Calculated properties

formula & symmetry & case & experiment & theory & remark & result \\
\hline
rhombohedral TiF & R-3m, #166 & at 6 gigapascals & - & rVV10 & - & lowest optical phonon frequency at Γ (imaginary shown as negative) 144.6 1/cm \\
YInSc2Te2 & P4mm & - & - & r²SCAN & without LO-TO splitting & maximum zone-center phonon frequency (no LO-TO splitting) 260 1/cm \\
NOF & P212121 & at 1.5 GPa & - & r²SCAN+D3(BJ) & doubtful: it relaxed to a cell whose proportions differ from the given one's by over 8%; without LO-TO splitting & maximum zone-center phonon frequency (no LO-TO splitting) 2146 1/cm \\
monoclinic AsSbSeTe$_{2}$ & C2/m, #12 & - & - & r²SCAN+D3(BJ) & - & enthalpy of formation -0.11 eV/atom \\
MnPt7 & Fm-3m & - & - & HSE & not the ground state & V/N 15.1 Å3/atom \\
hexagonal Ta$_{3}$Zr$_{3}$SiAs$_{2}$ & P-62m, #189 & - & - & PBEsol+SOC & - & DOS near E$_{F}$ (about ±0.2 eV) 0.828 states/eV per atom \\
ilmenite-type ZnSiO$_{3}$ & R-3, #148 & - & - & DD-RSH-CAM & - & calculated smallest valence-to-conduction band gap at the same k-point 8.019 eV \\
KBiSeTe & R3m & - & - & r²SCAN & - & m$_{e}$* 0.18 m₀ \\
rhombohedral FeV$_{3}$Nb$_{2}$ & R-3m, #166 & - & - & DFT-LDA & - & calculated bandgap energy 0.00 eV \\
trigonal Sn$_{5}$GeSi$_{3}$C$_{3}$ & P31m, #157 & - & - & optPBE-vdW & - & V/N 21.4 Å3/atom \\
C11b AlCr$_{2}$ & I4/mmm, #139 & +1% [100] uniaxial strain & - & SCAN & - & V/N 12.2 Å3/atom \\
YNbO4 & P2/c & - & YNbO4 (C2/c): volume 12.36 Å³/atom (diffraction) & GGA-PBEsol & - & V/N 12.0 Å3/atom \\
hexagonal AlZr$_{4}$SiN$_{2}$ & P-6m2, #187 & - & - & r²SCAN & - & D$_{calc}$ 5.838 g/cm^3; mean distance to the closest neighbouring atom 2.426 Å; cell length a 3.248 Å; c-axis length 13.95 Å; mean bond length between the Zr site and its 3 nearest neighbours 2.271 Å \\
2H-SiC & P63mc & +1.6% uniaxial strain along [1-100] & unstrained SiC (3C (zinc blende), F-43m): highest zone-centre phonon 797.5 cm⁻¹ (292 K, FTIR reflectance) & r²SCAN & without LO-TO splitting & maximum zone-center phonon frequency (no LO-TO splitting) 842 1/cm \\
D1a Ni$_{4}$Mo & - & biaxial ε$_{∥}$ = -1.5%, (001) plane & unstrained Ni4Mo (I4/m): volume 11.66 Å³/atom (diffraction) & GGA-PBEsol & - & V/N 11.1 Å3/atom \\
Ag2ThBr6 & P-31m & - & - & SCAN & doubtful: it includes the strain energy of another functional's geometry & enthalpy of formation -1.38 eV/atom \\
cubic MgRbCl$_{3}$ & - & (110)-plane biaxial strain: +1%, cell clamped out of plane & - & PBEsol+D3 & - & E$_{strained}$ − E$_{unstrained}$ 0.859 meV per atom; mean in-plane stress σ$_{∥}$ (positive = tensile) 0.902 GPa \\
hexagonal NiRu$_{5}$ & P-6m2, #187 & +1.2% [1-100] uniaxial strain & - & PET-OMat-S (machine-learned potential) & - & lowest optical phonon frequency at Γ (imaginary shown as negative) 82.14 1/cm \\
trigonal NbTa$_{5}$CN$_{2}$ & P3m1, #156 & - & - & GGA-PBEsol & - & lowest optical phonon frequency at Γ (imaginary shown as negative) 54.17 1/cm; ρ$_{ph}$(300 K) in the ab plane 23.63 uOhm cm; ρ$_{ph}$(300 K) along c 21.03 uOhm cm; λ$_{e}$-ph 0.513; mean free path of electrons at 300 K 5.549 nm \\
LiSiNO & R3m & - & - & GGA-PBEsol & - & bulk modulus B$_{0}$ 124 GPa \\
trigonal HgMg$_{5}$S$_{2}$Te$_{4}$ & P3m1, #156 & - & - & r²SCAN & - & calculated smallest valence-to-conduction band gap at the same k-point 1.205 eV \\
orthorhombic Ag$_{7}$Co & Fmmm, #69 & - & - & DFT-LDA & - & DOS near E$_{F}$ (about ±0.4 eV) 0.695 states/eV per atom; largest atomic spin magnetic moment 1.654 μ_B \\
tetragonal ordered ZnGe$_{0.5}$Si$_{0.5}$N$_{2}$ & I-4, #82 & - & - & DFT-LDA & doubtful: it includes the strain energy of another functional's geometry & enthalpy of formation -0.94 eV/atom \\
Lu2TaBiO8 & C2 & - & - & r²SCAN & - & m$_{e}$* 0.92 m₀ \\